InBr [Cmcm, orthorhombic] by PBE0 -> static permittivity 43.0; vs experiment: static permittivity = 34.7
Na2SO4-V by LDA -> static permittivity 5.3; vs experiment: static permittivity = 7.9 (298 K)
Ba(N3)2 [P2_1/m, monoclinic] by PBE -> static permittivity 8.1; vs experiment: static permittivity = 7.7
CaF2 [Fm-3m, cubic] by r2SCAN -> static permittivity 7.3; vs experiment: static permittivity = 6.81 (fluorite, at 1 MHz)
tetragonal scheelite BiVO4 [I4_1/a, tetragonal] by LDA -> static permittivity 43.2; vs experiment: BiVO4 (monoclinic scheelite): static permittivity = 68 (ceramic, at microwave frequency)
MnNb2O6 [Pbcn] by r²SCAN+U, with HSE06's ε∞ -> static permittivity 22.7; vs experiment: static permittivity = 20.9 (ceramic, at 6.8 GHz)
scheelite-type BaWO4 [I4_1/a, tetragonal] by revPBE -> static permittivity 10.9; vs experiment: static permittivity = 8.1 (scheelite, ceramic, microwave frequency)
B2 TlCl by r2SCAN -> static permittivity 61.2; vs experiment: static permittivity = 32
zinc blende BeTe by revPBE+D3 -> static permittivity 8.3
hexagonal CdSe by r²SCAN0 -> static permittivity 8.9; vs experiment: static permittivity = 9.53 (300 K, for shear acoustic mode)
cubic BaZrO3 by r²SCANh -> static permittivity 49.5; vs experiment: static permittivity = 43 (perovskite, 298 K)
tetragonal KN3 by HSEsol -> static permittivity 5.6; vs experiment: static permittivity = 6.9
rhombohedral KIO3 by PBE+D3 -> static permittivity 9.6; vs experiment: KIO3 (P1): static permittivity = 16.85 (298 K, at 2 MHz)
wurtzite AlN [P63mc] by PBE+D3 -> static permittivity 8.6; vs experiment: static permittivity = 8.5 (wurtzite, 300 K)
Sr(NO3)2 [Pa-3] by r2SCAN -> static permittivity 5.7; vs experiment: static permittivity = 5.33 (powder, 292 K, radio-frequency dielectric measurement)
BiTeI [P3m1, trigonal] by PBE0 -> static permittivity 25.2
BaNd2ZnO5 [I4/mcm] by PBE0 -> static permittivity 25.8; vs experiment: static permittivity = 22.6 (ceramic, microwave frequency)
MgO by r²SCAN+rVV10 -> static permittivity 9.5; vs experiment: static permittivity = 9.8 (bulk)
wolframite-type MgWO4 [P2/c] by HSEsol -> static permittivity 12.9; vs experiment: static permittivity = 18 (298 K, component eps11, 5-500 kHz)
rock salt NaI by HSEsol -> static permittivity 7.1; vs experiment: static permittivity = 7.28 (298 K)
AlSb by r²SCAN+rVV10 -> static permittivity 11.4; vs experiment: static permittivity = 11 (zincblende)
NdAlO3 [R-3c, rhombohedral] by r²SCAN0 -> static permittivity 21.7; vs experiment: static permittivity = 22 (powder, microwave permittivity)
LiF by revPBE+D3 -> static permittivity 8.6; vs experiment: static permittivity = 8.9 (cubic)
LiGaO2 [Pna2_1, orthorhombic] by r2SCAN -> static permittivity 6.6; vs experiment: static permittivity = 8.5 (for longitudinal-wave transducer element)